formula; space group; case; experimental value; theory; remark; result
monoclinic SnSr2Br8; C2/m; -; -; DFT-HSE06; -; calculated bandgap energy 2.02 eV
rhombohedral Al2In5As3Sb4; R3m; -; -; PET-OMAD-S (machine-learned potential); -; volume 30.2 Å^3/atom
monoclinic SnGeS2Se2; Cm; +2% (100) biaxial strain; -; AK13; doubtful; hole effective mass mh* harmonically averaged over directions 0.851 m0
orthorhombic CuNi2NbTi; Ama2; -; -; r²SCAN+rVV10; -; volume 13.5 Å^3/atom
orthorhombic MnLiPO; Pmma; -; -; DFT-PBEsol; -; volume 12.6 Å^3/atom
rhombohedral SnCdK2I6; R3; -; -; HLE16; -; "average high-frequency dielectric constant 4.015; direction-averaged n(0) 2.004"
orthorhombic aluminium arsenate; C2221; -3% (001) biaxial strain; -; DFT-HSE06; -; CBM effective mass 0.52 m0
orthorhombic PtNi; Amm2; -; Ni0.5Pt0.5 (alloy, Fm-3m): ordered moment 0.28 μB (for Ni, magnetic diffuse neutron scattering); DFT-r2SCAN; -; "D(E) averaged from about 0.2 eV below to about 0.2 eV above EF 1.186 states/eV per atom; spin polarisation in the vicinity of the Fermi level -73.72 %; largest single-site spin moment (m_max) 0.939 μ_B"
Ta2PdS6; C2/m; +1% biaxial strain in the (100) plane; -; r²SCAN+D3(BJ); -; "d_max from S to its first coordination shell 2.604 Å; εzz (z normal to the (100) plane) -0.546 %"
SnZrSSe3; -; 2D slab, +1% in-plane uniaxial strain perpendicular to the shortest lattice vector; -; DFT-HSE06; -; calculated bandgap energy 0.74 eV
triclinic C4H15B11Br6Pb; P-1; -; -; HSE06+D3; -; volume 14.0 Å^3/atom
trigonal Ti2CrSiC4; P3m1; -; -; MS1; -; largest single-site spin moment (m_max) 2.044 μ_B
tetragonal Pd2FeZr; I4/mmm; -; -; DFT-PBEsol; -; softest optical mode frequency at q = 0 (negative if unstable) 131.5 1/cm
tetragonal Al4NiLa2Si2; I4/mmm; -; -; PBEsol+SOC; -; D(E) averaged from about 0.2 eV below to about 0.2 eV above EF 0.578 states/eV per atom
AgCdInSe3; Cm; Cm order with 57% unlike pairs; -; DFT-r2SCAN; -; E − E(Cm order, 71% unlike pairs) 5.314 meV atom⁻¹
B2AsBi; R3m; +1% uniaxial strain along [11-20]; -; DFT-r2SCAN; -; mean transverse normal strain -0.148 %
stannite-type CdCu2GeTe4; -; -; -; DFT-HSE06; -; calculated bandgap energy 0.75 eV
tetragonal AlNi12Si3; P4/mmm; -; -; HSE12; -; volume 10.4 Å^3/atom
monoclinic manganese monoxide; Cm; -; MnO (Fm-3m): band gap 3.7 eV; BLYP; -; calculated bandgap energy 0.26 eV
tetragonal Cu2Ni5Cr; I4/mmm; -; -; WC; -; "D(E) averaged from about 0.2 eV below to about 0.2 eV above EF 1.177 states/eV per atom; spin polarisation in the vicinity of the Fermi level 28.47 %; largest single-site spin moment (m_max) 1.375 μ_B"
rhombohedral Co8TiY3; R3m; -; -; OFR2; doubtful: the average over energy may be far from the value at the Fermi level itself, and can even change the other way; D(E) averaged from about 0.4 eV below to about 0.4 eV above EF 1.041 states/eV per atom
hexagonal GaNi2La; P63/mmc; -; -; DFT-r2SCAN; -; "elastic modulus C33 124.1 GPa; elastic modulus C44 21.19 GPa; νH 0.334; longitudinal acoustic velocity (polycrystalline average) 4.305 km s⁻¹; shear sound speed (polycrystalline) 2.149 km s⁻¹; elastic-constant Debye temperature TD 272.9 K"
cubic CaGeBr6; Fm-3m; -; -; PET-MAD-S 1.6 (machine-learned potential); -; bulk modulus K 24 GPa
InGaAl3Sb5; R3m; -3% biaxial strain in the (0001) plane; -; rMS-RPBEl; -; calculated bandgap energy 0.45 eV